First-principles data

| crystal | symmetry | system | functional | remark | result | expt. |
|---|---|---|---|---|---|---|
| Cu$_6$V$_2$S$_4$TeSe$_3$ | Cm | ε$_{biax}$ = -0.5% in the (001) plane | r2SCAN0 | - | calculated VBM–CBM gap 2.45 eV | - |
| Ru$_2$RhNi$_2$Ga$_5$ | R$\bar{3}$m | -1% [0001] uniaxial strain | PBEsol+DMFT | - | long-time d-shell moment in the paramagnet (maximum over sites) 0.096 Bohr magnetons; maximum equal-time d-shell moment 1.431 Bohr magnetons; quasi-particle mass in units of the bare band mass 1.191 | - |
| InAlAs2 | P3m1 | - | DFT-HSE06 | - | length of lattice vector a 4.151 Å; lattice constant c 6.839 Å; mass density 4.745 g/cm3; mean nearest-neighbor separation 2.505 Å; minimum distance from As to its nearest neighbors 2.457 Å; longest As–neighbour distance in the first coordination sphere 2.644 Å | - |
| PbCdSn$_2$SeS$_3$ | Cm | - | DFT-r2SCAN | - | calculated smallest valence-to-conduction band gap at the same k-point 0.807 eV | - |
| C$_2$H$_6$Cd | P2$_1$/c | - | r2SCAN+SOC | - | calculated smallest valence-to-conduction band gap at the same k-point 4.202 eV | - |
| Ca$_2$MgAg$_4$Zn$_3$ | P$\bar{4}$m2 | - | PBEsol+D3(BJ) | doubtful: it includes the strain energy of another functional's geometry | formation enthalpy -0.16 eV per atom | - |
| GeSi$_5$ | P2/c | ε$_{biax}$ = +3% in the (001) plane | DFT-PBEsol | - | E$_{strain}$ 17.54 meV/atom; mean in-plane stress σ$_∥$ (positive = tensile) 4.346 GPa | - |
| tetragonal CrFePt6 | No. 123 | -1.6% (110) biaxial strain | DFT-PBEsol | - | cell volume per atom 14.2 A^3/atom | - |
| Li4Cl2IBr | I-4 | - | ωB97X | - | calculated VBM–CBM gap 10.11 eV | - |
| palmierite-type Ba$_3$Nb$_2$O$_8$ | - | under biaxial strain of +1% in the (0001) plane, other dimensions fixed | DFT-PBEsol | - | calculated VBM–CBM gap 4.51 eV | - |
| manganese silicide (MnSi) | Pm$\bar{3}$m | - | revTPSS | - | electronic DOS in a window of about ±0.2 eV centered on the Fermi energy 0.970 states/eV per atom; avg. Fermi velocity v$_F$ 3.954 10⁵ m/s | - |
| HfIrIn$_5$ | P4/mmm | - | DFT-PBEsol | - | C33 141.1 GPa; C44 31.73 GPa; ν$_H$ 0.349; isotropic aggregate V$_P$ 3.680 km/s; speed of sound (shear waves, polycrystal) 1.771 km/s; elastic-constant Debye temperature T$_D$ 213.8 K | - |
| Ta3Ge | I-4 | on the lattice of Ta3Si | DFT-PBEsol | - | K$_0$ 236 GPa | - |
| Rb2NbBr2I4 | I4/mmm | - | rVV10 | - | electronic DOS in a window of about ±0.2 eV centered on the Fermi energy 1.019 states/eV per atom | - |
| Sr2PbO4 | Cmce | - | SevenNet-0 (machine-learned potential) | - | formation enthalpy -2.06 eV per atom | Sr2PbO4 (Pbam): formation enthalpy -1565 kJ/mol (powder, 298.15 K, isoperibol solution calorimetry in 6M HCl) |
| V3Nb3Ge2Si | P-62m | no spin | LAK | doubtful: it includes the strain energy of another functional's geometry | total energy referenced to the ferromagnetically initialised calculation 276.5 meV per V atom | - |
| 3R-copper indium oxide | - | - | DFT-PBEsol | - | cell volume per atom 13.7 A^3/atom | volume 13.60 Å³/atom (diffraction) |
| CdSc$_2$SnO$_6$ | R3 | +0.5% [0001] uniaxial strain | DFT-r2SCAN | - | cell volume per atom 12.4 A^3/atom | - |
| Co$_4$Ni$_3$Ga | I4/mmm | ε$_{biax}$ = +1% in the (001) plane | MS1 | - | net magnetization 1.06 μB per atom | - |
| Mn$_2$NiZnC | P4/mmm | magnetic ordering: 120° spiral | DFT-PBEsol | - | max. atomic spin moment m$_s$ 1.961 Bohr magnetons; electronic DOS in a window of about ±0.4 eV centered on the Fermi energy 0.813 states/eV per atom | - |
| AuPd$_2$CuSn$_2$ | P3m1 | +1% [1$\bar{1}$00] uniaxial strain | DFT-r2SCAN | doubtful: the cells may differ in a second way, such as a distortion that only some of them made, so their differences needn't come from the stated change | minimum distance from Cu to its nearest neighbors 2.639 Å | - |
| NbSnPtS$_6$ | P3m1 | - | r2SCAN+rVV10 | - | cell volume per atom 20.5 A^3/atom | - |
| Pb$_5$Se$_2$S$_2$Te | Immm | - | DFT (LDA) | doubtful: the gap is so narrow that the bands may be inverted | hole effective mass (harmonic mean over directions) 0.111 m0 | - |
| PtNi$_7$ | Cmmm | ε$_{biax}$ = +1.6% in the (001) plane | DFT-PBEsol | - | electronic DOS in a window of about ±0.2 eV centered on the Fermi energy 1.632 states/eV per atom; spin polarization near the Fermi level -76.37 %; max. atomic spin moment m$_s$ 0.661 Bohr magnetons; E$_{strain}$ 4.475 meV/atom; mean in-plane stress σ$_∥$ (positive = tensile) 3.927 GPa | - |